| formula | space group | case | functional | remark | result | experiment |
|---|---|---|---|---|---|---|
| K3RbHgP2 | R3m | - | DFT (PBEsol) | - | theoretical band gap 0.90 eV | - |
| CuMoSe4 | P-1 | - | hybrid DFT (HSE06) | - | density of states within about 0.4 eV of the Fermi energy 0.373 states/eV per atom | - |
| carbon ditelluride (CTe₂) | #205 | - | r²SCAN+rVV10 | - | mh* (harmonic average over directions) 0.663 mₑ; Hill shear modulus 3.34 GPa; isotropic Young's modulus in the Voigt–Reuss–Hill (VRH) scheme 8.86 GPa; elastic stiffness coefficient c11 12.26 GPa; elastic stiffness coefficient c12 6.57 GPa | - |
| Ir₂SbAsS₂ | #4 | +4.5% shear, axes [100] and [010] | DFT (r2SCAN) | - | effective mass of electrons 0.45 mₑ | - |
| Bi₂PbS₄ | #63 | - | PBE0 | doubtful | 589 nm extinction coefficient 0.002 | - |
| Al₇P₄Sb₃ | #146 | (11-20) biaxial strain, ε∥ = -3%, ε⊥ = 0 | DFT (r2SCAN) | - | mh* (harmonic average over directions) 0.359 mₑ; E(ε) − E(0) 25.55 meV per atom; mean in-plane stress (negative in compression) -6.043 GPa | - |
| Cu₂Ni₃Co₃Nb₄ | #6 | -0.8% biaxial strain parallel to (001) | hybrid DFT (HSE06) | - | volume per atom 12.6 Å^3/atom | - |
| AlCr₄Mo | #216 | - | revTPSS | - | ΔEf -0.03 eV/atom | - |
| ruthenium(III) iodide (RuI₃) | #193 | - | r²SCAN+D3(BJ) | - | lattice constant a 6.993 Å; lattice parameter c 6.156 Å; volumetric mass density 6.137 g/cm3; mean NN distance 2.686 Å; shortest Ru–X distance (X in the first shell) 2.686 Å; largest Ru–ligand distance in the first coordination shell 2.686 Å | a = 6.982, c = 6.231 Å (hexagonal), density = 6 g/cm³ (hexagonal, 298 K) |
| Ta₂PbKO₆ | #225 | +2% axial strain along [110] at fixed cross-section | OFR2 | - | density of states within about 0.2 eV of the Fermi energy 0.254 states/eV per atom | - |
| Sc2Hf2Pd9Pt3 | C2/m | - | DFT (r2SCAN) | - | density of states within about 0.4 eV of the Fermi energy 0.463 states/eV per atom; total-energy difference E − E(ordered I4/mmm) 0.232 meV per atom | - |
| La2PbZrO6 | R3 | - | DFT (r2SCAN) | - | ΔEf -3.22 eV/atom | - |
| LuCo2Ga2 | I4/mmm | - | hybrid DFT (HSE06) | - | theoretical band gap 0.00 eV | - |
| Cu₃PbTe₂Se₂ | #42 | - | DFT (PBEsol) | - | θD from elastic constants 176.1 K | - |
| chalcopyrite CuGaS2 | I-42d | +1.5% uniaxial strain along [100] | rSCAN | - | theoretical minimum direct band gap 1.204 eV | unstrained CuGaS2 (I-42d): band gap = 2.43 eV |
| PdTi₂S₆ | #2 | - | r²SCAN+D3(BJ) | - | theoretical minimum direct band gap 0.630 eV | - |
| CrW₃O₁₂ | #8 | under 20 GPa | DFT (PBEsol) | - | theoretical minimum direct band gap 1.115 eV | - |
| BaOsN3 | Pmc21 | - | hybrid DFT (HSE06) | - | theoretical band gap 0.00 eV | - |
| Zn₂BeSe₂Te | #156 | +0.75% biaxial strain parallel to (10-10) | PET-OMAD-S+D3(BJ) (machine-learned potential) | - | E(ε) − E(0) 0.924 meV per atom; mean in-plane stress (negative in compression) 0.896 GPa | - |
| mercury sulfide (HgS) | #119 | - | hybrid DFT (HSE06) | - | volume per atom 26.1 Å^3/atom | HgS (F-43m): volume = 25.05 Å³/atom (diffraction) |
| AlZr₄SiC₂ | #187 | - | DFT (r2SCAN) | - | volume per atom 16.8 Å^3/atom | - |
| SnSiC₄As₈ | #215 | - | PET-OMat-S (machine-learned potential) | - | lowest zone-center optical phonon frequency (negative if imaginary) -221.4 1/cm | - |
| AgCoBa₂N₂ | #47 | - | PET-OMat-S (machine-learned potential) | - | ΔEf -0.27 eV/atom | - |
| NbZrRuN₂ | #160 | - | PET-OMat-S (machine-learned potential) | - | elastic stiffness coefficient c44 59.09 GPa; ν (Hill average) 0.360; polycrystalline longitudinal elastic wave velocity vl 6.379 km s⁻¹; polycrystalline transverse sound velocity 2.980 km s⁻¹; θD from elastic constants 429.1 K | - |
| CoSCl | #12 | - | r²SCAN+rVV10 | - | volume per atom 17.5 Å^3/atom | - |
| SnAgRhZr | #216 | - | MS1 | - | ΔEf -0.53 eV/atom | - |
| Cu₃SrO₄ | #223 | - | DFT (PBEsol) | - | optical reflectivity at a wavelength of 589 nm 22.68 %; 589 nm refractive index 1.878; 589 nm extinction coefficient 1.197; 193 nm refractive index 1.340; 193 nm extinction coefficient 1.040 | - |
| Ca2Ag8BiSb | P-4m2 | - | DFT (PBEsol) | - | density of states within about 0.4 eV of the Fermi energy 0.332 states/eV per atom; Hill shear modulus 27.37 GPa; isotropic Young's modulus in the Voigt–Reuss–Hill (VRH) scheme 73.85 GPa; elastic stiffness coefficient c11 122.5 GPa; elastic stiffness coefficient c12 54.60 GPa; elastic stiffness coefficient c13 68.30 GPa | - |
| CaRbSbBr₆ | #163 | - | GW (G₀W₀@r²SCAN) | - | theoretical band gap 5.18 eV | - |
| As₂SSe₂ | #12 | - | r²SCAN+D3(BJ) | - | lattice constant a 13.68 Å; lattice constant b 3.669 Å; lattice parameter c 9.422 Å; volumetric mass density 4.801 g/cm3; mean NN distance 2.394 Å; angle β between the conventional lattice vectors a and c 95.97 deg | - |
| PtRu₃Hf₈ | #123 | - | DFT (r2SCAN) | - | volumetric mass density 14.29 g/cm3; mean NN distance 2.815 Å; lattice constant a 3.263 Å; lattice parameter c 21.02 Å; average distance from the Pt site to its 8 nearest neighbors 2.849 Å | - |
| Zn₅MgSe₆ | #189 | - | DFT (r2SCAN) | - | volume per atom 23.1 Å^3/atom | - |